When NaInPo2 in I-42d is calculated with r²SCAN+rVV10, the energy of formation is -0.50 eV per atom. When FeCo3AlSi in Immm is calculated with r2SCAN, the largest atomic moment is 2.99 μB, the magnetisation is 1.06 T, the size of the spin polarisation at Fermi level is 100 % and the lead of parallel spins over the best other order is 124 meV per magnetic atom. We ran HSE06 on BaHfF6 in P-31c and found that its volume is 23.8 Å³ per atom. When La3Cu3Sb4 in I-43d is calculated with PBE, the energy of formation is -0.84 eV per atom. We ran r2SCAN on HoNiSb2 in P4/nmm (remark: 4f moments left out) and found that its net moment is 0.00 μB per atom. When fergusonite YNbO4 in C2/c is calculated with HSE06, the calculated band gap is 5.22 eV. Experimentally, YNbO4 (C2/c) has a band gap of 4.4 eV (transmittance). When CsAgB2Se4 in Ima2 is calculated with r²SCAN+rVV10, the density is 4.20 g/cm³, the energy above competing phases is 124 meV/atom and the cohesive energy is 3.81 eV/atom. When NbReO4Cl4 in Amm2 is calculated with r²SCAN+rVV10, the net moment is 0.00 μB per atom. We ran r²SCAN+U on TaV3O6 in R3 and found that its energy of formation is -2.65 eV per atom. When TaPt2 in I4/mmm (non-spin-polarized) is calculated with PBE, the shear modulus is 74 GPa and the Young's modulus is 202 GPa. We ran r²SCAN linear response on Li2Cu2IrO6 in C2/m and found that its magnon speed by linear response is 42.8 km/s. We ran r2SCAN on LiCuO2 in P3m1 (remark: the magnetic order is undecided) and found that its largest atomic moment is 1.01 μB, its magnetisation is 0.00 T, its size of the spin polarisation at Fermi level is 100 % and its lead of parallel spins over the best other order is -10 meV per magnetic atom. We ran PBE on Pb3(PO4)2 in C2 and found that its calculated band gap is 3.69 eV. We ran HSE06 on YBi3O4S2 in Cm and found that its calculated band gap is 2.47 eV. We ran HSE06 on LiCa2FeN2 in P42/mcm and found that its calculated band gap is 1.43 eV. When Cs2AuScBr6 in I4/mmm is calculated with r²SCAN+rVV10, the density is 4.92 g/cm³, the energy above competing phases is 102 meV/atom and the cohesive energy is 3.46 eV/atom. We ran r²SCAN+U on La4Mn2PdRhO12 in P-1 and found that its largest atomic moment is 3.37 μB, its magnetisation is 0.42 T and its lead of parallel spins over the best other order is 27.8 meV per magnetic atom. When Mo3GaC in Pm-3m is calculated with r2SCAN, the shear modulus is 100 GPa and the Young's modulus is 264 GPa. We ran r2SCAN on beta-NaSn and found that its energy of formation is -0.26 eV per atom. Measurements on NaSn (I41/acd) find a formation enthalpy of -12 kcal/mol, or -0.26 eV/atom (298 K). When CaB2O4 in C2/c is calculated with r²SCAN+rVV10, the energy of formation is -2.95 eV per atom. In experiments on CaB2O4 (orthorhombic), the formation enthalpy is -2077 kJ/mol (298 K). We ran PBE on HoLu(BO3)2 in P-1 (remark: 4f moments left out) and found that its net moment is 0.00 μB per atom. When Ba2LaRuO6 in P21 is calculated with r2SCAN, the net moment is 0.00 μB per atom. When Lu3HfN4 in Pm-3m is calculated with r2SCAN, the density is 12.42 g/cm³, the cohesive energy is 6.85 eV/atom and the states at Fermi level is 0.12 per eV per atom. We ran HSE06 on cubic perovskite KMgH3 and found that its calculated least direct gap is 5.92 eV. When La3W2N7 in Fmm2 is calculated with r²SCANh, the calculated least direct gap is 2.15 eV and the energy above competing phases is 37 meV/atom. When Ge2SiSe3 in Cm is calculated with r²SCAN+rVV10, the density is 5.09 g/cm³, the energy above competing phases is 238 meV/atom and the cohesive energy is 3.60 eV/atom. We ran r²SCAN+rVV10 on Fe2O2Br in Immm and found that its largest atomic moment is 3.45 μB, its magnetisation is 0.00 T, its size of the spin polarisation at Fermi level is 0.0 % and its lead of parallel spins over the best other order is -133 meV per magnetic atom. We ran HSE06 on KSrBiF6 in P3 and found that its volume is 15.4 Å³ per atom. We ran PBE on Zr4Ru7As6 in Im-3m and found that its calculated band gap is 0.00 eV. When KAlSiS4 in I-4 is calculated with HSE06, the volume is 26.4 Å³ per atom. When Fe2CrF6 in P2 is calculated with r²SCAN+U, the density is 4.12 g/cm³ and the energy above competing phases is 84 meV/atom. When TlInO2 in P63/mmc is calculated with r2SCAN, the net moment is 0.00 μB per atom.